Calculated properties

Compound	Space group	System	Functional	Remark	Result	experiment
FeB-type LaSi	Pnma	-	PBEsol	-	near-Fermi-level density of states (DOS, window half-width ≈ 0.2 eV) 0.889 states/eV per atom	-
C1 Hf1 N2 Nb2	P3m1	(0001) plane strained biaxially by -1.5%	BLYP	-	near-Fermi-level density of states (DOS, window half-width ≈ 0.2 eV) 0.472 states/eV per atom; E(ε) − E(0) 5.500 meV atom⁻¹; avg. in-plane stress (+ = tension) -5.283 GPa	-
Sb1 Sn1	P6/mmm	under 6 GPa pressure	PBEsol+D3(BJ)+SOC	-	near-Fermi-level density of states (DOS, window half-width ≈ 0.2 eV) 0.487 states/eV per atom; average v_F 13.69 10⁵ m/s	-
rock-salt VN	-	-	LDA	-	near-Fermi-level density of states (DOS, window half-width ≈ 0.2 eV) 0.790 states/eV per atom; average v_F 4.714 10⁵ m/s	-
Au2 Lu1	I4/mmm	-	WC	-	near-Fermi-level density of states (DOS, window half-width ≈ 0.2 eV) 0.329 states/eV per atom	-
Nb1 Ni2 Zr1	Pm	under uniaxial strain of -3.6% in the [010] direction, other dimensions fixed	r2SCAN	-	near-Fermi-level density of states (DOS, window half-width ≈ 0.2 eV) 0.999 states/eV per atom; average v_F 2.168 10⁵ m/s; E(ε) − E(0) 17.22 meV atom⁻¹; axial stress under uniaxial loading (tensile positive) -9.739 GPa	-
Ag1 Mg1 N1	P6_3/mmc	-	PBE	doubtful	near-Fermi-level density of states (DOS, window half-width ≈ 0.2 eV) 0.169 states/eV per atom	-
ordered Zn3P1.5As0.5	R-3m	-	PBEsol	-	near-Fermi-level density of states (DOS, window half-width ≈ 0.2 eV) 0.164 states/eV per atom	-
NbMoN2	P-6m2	-	r2SCAN	-	near-Fermi-level density of states (DOS, window half-width ≈ 0.2 eV) 0.393 states/eV per atom	-
Co1 O6 Rh1 Sb2	P4mm	-	rev-vdW-DF2	-	near-Fermi-level density of states (DOS, window half-width ≈ 0.2 eV) 0.468 states/eV per atom	-
Al2 As1 N1	P3m1	-	PBE+D3(BJ)	doubtful: the k-mesh, or the interpolation on it, may be too coarse	near-Fermi-level density of states (DOS, window half-width ≈ 0.2 eV) 0.249 states/eV per atom	-
Ag5 Co1 Sn2	Pmm2	-	vdW-DF	-	near-Fermi-level density of states (DOS, window half-width ≈ 0.2 eV) 0.718 states/eV per atom	-
Al1 Au1 Cl1 P1	R3m	-	PBE	-	near-Fermi-level density of states (DOS, window half-width ≈ 0.2 eV) 0.237 states/eV per atom; average v_F 4.572 10⁵ m/s	-
Co1 Fe2 Zn1	P4/mmm	-	PBE	-	near-Fermi-level density of states (DOS, window half-width ≈ 0.2 eV) 0.555 states/eV per atom; average v_F 3.490 10⁵ m/s; electron spin polarization in an energy window around E_F -57.69 %; shear modulus (VRH average) 69.05 GPa; Hill-averaged Young's modulus 182.0 GPa; second-order elastic constant C11 201.6 GPa	-
fluorite-type CoSi2	-	under 6 GPa pressure	PW91	-	near-Fermi-level density of states (DOS, window half-width ≈ 0.2 eV) 0.338 states/eV per atom; average v_F 7.581 10⁵ m/s	-
N3 Ti1 V1 Zr1	P3m1	(11-20) plane strained biaxially by -3%	PBE	-	near-Fermi-level density of states (DOS, window half-width ≈ 0.2 eV) 0.502 states/eV per atom	-
Cd1 Cu3 S4	P4mm	-	LDA	-	near-Fermi-level density of states (DOS, window half-width ≈ 0.2 eV) 0.339 states/eV per atom	-
ordered Ta0.75Nb0.25C	C2/m	under uniaxial strain of +1% in the [001] direction, other dimensions fixed	PBE	-	near-Fermi-level density of states (DOS, window half-width ≈ 0.2 eV) 0.342 states/eV per atom; E(ε) − E(0) 1.951 meV atom⁻¹; axial stress under uniaxial loading (tensile positive) 5.637 GPa	-
Hf1 Mo1 N2	P3m1	with the lattice vectors of TiMoN2	RPBE	-	near-Fermi-level density of states (DOS, window half-width ≈ 0.2 eV) 0.365 states/eV per atom; average v_F 2.432 10⁵ m/s	-
Sr2Co2O5	P4/mmm	spins ferromagnetic	PBE	-	near-Fermi-level density of states (DOS, window half-width ≈ 0.2 eV) 0.633 states/eV per atom; electron spin polarization in an energy window around E_F -86.80 %; maximum site-projected spin moment 2.155 Bohr magnetons	SrCoO2.5 (Ima2): ordered moment 3.12 μB (for Co, give or take 0.13, the larger of two, on the octahedral site, at 10 K, by neutron diffraction, on a powder)
Mg2 Pb1	Fm-3m	-	PBE	-	near-Fermi-level density of states (DOS, window half-width ≈ 0.2 eV) 0.110 states/eV per atom	-
Cu1 Nb1	P4/nmm	-	PBE	-	near-Fermi-level density of states (DOS, window half-width ≈ 0.2 eV) 0.988 states/eV per atom; average v_F 3.070 10⁵ m/s	-
Li1 P1 Pb1	P4_2/mmc	-	r2SCAN	-	near-Fermi-level density of states (DOS, window half-width ≈ 0.2 eV) 0.164 states/eV per atom	-
TiSnTe4	-	sheet	r2SCAN	-	near-Fermi-level density of states (DOS, window half-width ≈ 0.2 eV) 0.319 states/eV per atom	-